Simulation summary

Compound & Symmetry & System & Functional & Remark & Result & measured \\
\hline
tin zirconium hafnium oxide Sn2ZrHfO6 & Pmm2 & - & PBEsol & - & mean electron effective mass 0.33 electron masses & - \\
MgIn2SbP & P6_3mc & - & PBE & - & volume 26.9 Å³ per atom & - \\
Si5GeN8 & Cc & - & HSE06@PBE & - & calculated smallest direct gap 5.717 eV & - \\
Ti3Hg & Pm-3n & on the lattice of Ti3Ir & PBEsol & - & density of states within about 0.2 eV of the Fermi level 0.745 states/eV per atom & - \\
wurtzite GaN & P63mc & +3.6% biaxial strain in the (11-20) plane & PBE & - & volume 12.8 Å³ per atom & unstrained GaN (P63mc): volume 11.52 Å³/atom (diffraction) \\
magnesium chromium oxide MgCr2O4 & Fd-3m & -0.8% uniaxial strain along [111] & PET-OMat-S (machine-learned potential) & not the ground state & energy relative to the unstrained cell 0.524 meV/atom; uniaxial stress, positive in tension -1.960 GPa & - \\
Si2CGe & Pm & -2.25% biaxial strain in the (001) plane, other dimensions held & PBE & - & calculated band gap 0.00 eV & - \\
Co2AuIn2 intermetallic & P3m1 & - & PBEsol & - & density of states within about 0.2 eV of the Fermi level 1.309 states/eV per atom; spin polarisation near the Fermi level -62.58 %; largest spin moment on one atom 1.060 μB & - \\
cubic CaVO3 & Pm-3m & at 6 GPa & r²SCAN & - & density of states within about 0.2 eV of the Fermi level 0.308 states/eV per atom; spin polarisation near the Fermi level 43.54 % & - \\
IrRu3 intermetallic & Cmmm & at 4 GPa & PBEsol & - & net magnetic moment 0.47 μB per atom & - \\
HgAs2O6 & P-31m & +2.25% biaxial strain in the (0001) plane & HSE06@PBE & - & calculated band gap 2.00 eV & - \\
rock-salt MgS & Fm-3m & +5.4% shear strain between [001] and [110] & optB88-vdW & - & calculated smallest direct gap 3.505 eV & - \\